formula & symmetry & case & expt. & functional & remark & result \\
\hline
adsorbate-free Pt(111) & - & C atom (in C5H5Ru; bonded to H, 2 C and Ru; one of 5 alike) of the adsorbed product of the step RuCp2 → Ru(C5H5)* + C5H5*, surface coverage 0.94 nm⁻² & - & RPBE ΔSCF on r2SCAN+rVV10 geometries & not checked against measurements; the program warned about the relaxation's electronic state; the product may have lower forms & binding-energy shift ΔE$_{B}$ of the C 1s level from that of C bound to H, 2 C and Ru in gaseous Cp2Ru after addition of the adsorbate-free surface's work function φ -0.07 eV \\
GaN & P6$_{3}$mc & Ga-site Fe at a c-type TSD, Burgers vector b = [0001], ξ ∥ [0001], most stable core structure found, defect spacing of 10.4 Å along the dislocation line & - & dielectric-dependent r2SCAN hybrid on r2SCAN geometries & the same calculation in r2SCAN missed its lab check in Si & binding energy to the dislocation (positive = attractive) for a mid-gap Fermi level, charge state +1 at the core and 0 in the bulk 0.94 eV \\
w-AlN & - & hydrogen at an interstitial site, BTE-RTA, T = 300 K, q = -1, n$_{def}$ = 1e20 cm⁻³, carrier-phonon scattering not included & - & HSE06 (partly with r2SCAN force constants) + T-matrix and Boltzmann transport & the same calculation in r2SCAN missed its lab check on dopants that give free carriers; the defect's scattering is probably a little low & 50% accumulation frequency of the lattice thermal conductivity 4.5 THz; phonon mean-free-path threshold below which 50% of heat conduction occurs 360 nm \\
bare W(110) vs. amorphous Si$_{3}$N$_{4}$ (4.3 nm⁻² NH$_{2}$, 4.3 nm⁻² NH) & - & initial uptake of MoOF4 after the inhibitor aniline (100 Pa; a layer with a one-molecule gap in each cell wherever it stays), P$_{prec}$ = 10 Pa & - & transition-state theory on r2SCAN+rVV10 (no better than guessing on published processes) & this method missed its lab check on sticking probabilities; first steps on ideal surfaces, not a film's selectivity; one patch of a glass that a learned potential made; the slab has a lower form; this approach missed its lab check on selectivity; uptake on W(110) may be too high & log10 of the uptake selectivity for W(110) over Si$_{3}$N$_{4}$ (ratio of rates) at 250 °C 0.0; log10 of the uptake selectivity for W(110) over Si$_{3}$N$_{4}$ (ratio of rates) at 400 °C 0.0; log10 of the uptake selectivity for W(110) over Si$_{3}$N$_{4}$ (ratio of rates) at 550 °C 0.1 \\
Pd$_{3}$Pb$_{2}$As & Cmc2$_{1}$ & a > b > c setting & a = 11.857, b = 6.861, c = 5.808 Å (diffraction, on the paper's own axes) & DFT (r2SCAN) & - & lattice parameter a 11.987 angstrom; b-axis length 6.899 angstrom; cell length c 5.846 angstrom \\
amorphous InGaZnO4 of low density (4.75 g/cm³) & - & Ga atom (bonded to 4 O; 3.93 Å from the defect) at interstitial H (charge +1; as a hydroxyl; nearest metals Zn at 2.4 Å, In at 2.5 Å, Zn at 2.8 Å, Zn at 2.9 Å and Ga at 3.2 Å) & - & DFT (r2SCAN) & not checked against measurements; a learned potential made the glass; includes a lasting rearrangement of the glass; without the cell's charged background, about 0.2 eV higher per unit of positive charge; with the core hole its sign may differ & initial-state contribution to the Ga 1s binding energy shift from the average over Ga atoms in the defect-free film 0.09 eV; initial-state Ga 1s core-level binding energy shift relative to the same atom in the defect-free structure -0.13 eV \\
WCl$_{5}$ adsorption complex on OH-covered amorphous HfO$_{2}$, with 6.7 OH groups/nm² & - & not dissociated, surface concentration 0.84E14 cm-2 & - & rev-vdW-DF2//r2SCAN+rVV10 & not checked against measurements; one small patch, and a learned potential made the glass; a bond of the surface opens & E$_{ad}$ (negative values indicate attraction to the surface) -2.54 eV \\
a-SiO$_{2}$ with an OH site density of 4.1 sites/nm² & - & reaction O-[C3H9Si]* + MoO2Cl2 → O-MoO2Cl* + [C3H9Si]Cl at a full inhibitor layer of hexamethyldisilazane (bound by SiMe3(NHSiMe3) + H* → SiC3H9* + SiC3H11N; 2.8 per nm²), less one molecule per cell,, lateral cell area 1.45 nm², under 10 Pa of gas & - & transition-state theory on optB88-vdW//r2SCAN+rVV10 & not checked against measurements; one patch of a glass that a learned potential made; the slab has a lower form; with estimated vibrations & log10 of the net turnover frequency in s⁻¹ at 250 °C, neglecting competing reactions -9.1; log10 of the net turnover frequency in s⁻¹ at 400 °C, neglecting competing reactions -7.1; log10 of the net turnover frequency in s⁻¹ at 550 °C, neglecting competing reactions -5.8 \\
monoclinic P21/c HfO$_{2}$ doped with 6.25% Ce on the cation sites & - & film constrained in plane to the (111) net of the polar phase, biaxially strained by -1%, own lowest-energy orientation, alloy modeled by one Hf$_{30}$Ce$_{2}$O$_{64}$ SQS & - & r2SCAN+rVV10 & not checked against measurements; the monoclinic phase is strongly distorted & mean static k value at fixed strain 26.3; clamped out-of-plane static permittivity, long axis ≈55° and twofold axis ≈55° from the film normal, normal within its acute angle 23.4; average high-frequency dielectric constant ε$_{∞}$ 4.70; smallest principal static relative permittivity, strain-clamped 16.2; intermediate principal value of the clamped static dielectric tensor 23.1; ε$_{max}$^S (static, largest principal value) 39.7 \\
clean TiN(100) & - & reaction C4H9S* + H2 → BuSH + H* at a full inhibitor layer of butanethiol (bound by BuSH → C4H9S* + ½ H2; 5.6 per nm²), 1.78 nm² surface unit cell & - & rev-vdW-DF2//r2SCAN+rVV10 & r2SCAN+rVV10 missed its lab check on layers' densities and losses; a higher saddle may lie on the way; an unconfirmed saddle & transition-state level, with the zero of energy at the separated reactants 0.69 eV; largest barrier from a minimum on the path itself 0.23 eV \\
LuNiGe$_{3}$ & Cmmm & relaxed using the r2SCAN functional, c the shortest axis and b the longest & - & r2SCAN + spin-orbit coupling & - & ballistic conductance per unit area across the (001) plane 0.429 ×10¹⁵ S/m²; ballistic conductance per unit area across the (100) plane 0.455 ×10¹⁵ S/m²; ballistic conductance per unit area across the (010) plane 0.200 ×10¹⁵ S/m²; ballistic conductance per unit area across the (110) plane 0.448 ×10¹⁵ S/m²; ballistic conductance per unit area across the (101) plane 0.409 ×10¹⁵ S/m²; ballistic conductance per unit area across the (011) plane 0.423 ×10¹⁵ S/m² \\
HfCl4 adsorbed on bare tetragonal SrTiO3(001), TiO2-ended & - & coverage 0.83 per nm², intact & - & ωB97M-V//r2SCAN+rVV10 & not checked against measurements; the real surface's reconstruction is left out & E$_{ad}$ (negative values indicate attraction to the surface) -5.53 eV \\